DFT results

Within evGW0@r2SCAN, ZnGa2S4 (Fd-3m) is found to have a calculated minimum direct band gap of 2.784 eV.
Within TASK, KO (Cmce) (+0.75% uniaxial strain along [100]) is found to have a calculated minimum direct band gap of 4.701 eV.
Experimentally, SmPd3B (Pm-3m) has a volume of 14.36 Å³/atom (diffraction). SmPd3B (Pm-3m) was studied in SevenNet-l3i5 (machine-learned potential), where its cell volume per atom equals 16.6 Å3/atom.
YCu3Al2 (Cmmm) was studied in r2SCAN, where its cell volume per atom equals 15.7 Å3/atom.
FePt6Ni (P4/mmm) was studied in r2SCAN, where its density of electronic states g(E) within roughly 0.4 eV on either side of the Fermi level equals 1.220 states/eV per atom and its maximum local spin moment equals 3.488 μB.
GeSi7 (R-3m) was studied in WC, where its formation enthalpy equals 0.01 eV/atom.
Within MN15, LuTiTaO6 (P-31c) (in the LaTiTaO6 lattice) is found to have a calculated minimum direct band gap of 6.731 eV.
Al6Te2Se3S (P3m1) (biaxial ε_∥ = -1%, (0001) plane) was studied in PBEsol+D3, where its harmonic mean of the directional hole effective masses equals 0.312 m₀.
LuGaO3 (Pm-3m) was studied in BEEF-vdW (remark: without LO-TO splitting), where its highest optical phonon frequency at Γ equals 727 cm-1.
Sr2Rh2Ni (Immm) was studied in PBEsol, where its formation enthalpy equals -0.12 eV/atom.
C6H2B2Cl2Se4 (P-1) (biaxial ε_∥ = -2%, (001) plane) was studied in LDA (remark: doubtful), where its harmonic mean of the directional hole effective masses equals 2.301 m₀.
Within SevenNet-0 (machine-learned potential), Mg2Cd3ZnO6 (P2/m) is found to have a formation enthalpy of -1.56 eV/atom.
HfSnSe4 (P-1) was studied in SG4, where its density of electronic states g(E) within roughly 0.4 eV on either side of the Fermi level equals 0.324 states/eV per atom.
SrLa2TaO6 (R-3) was studied in PBEsol, where its calculated band gap E_g equals 0.00 eV.
Within PBEsol, SrIn6Zn4 (P-6m2) (remark: doubtful) is found to have a density of electronic states g(E) within roughly 0.4 eV on either side of the Fermi level of 0.407 states/eV per atom.
Within PBEsol, La2PdZnSb2O2 (P-4m2) is found to have a formation enthalpy of -1.84 eV/atom.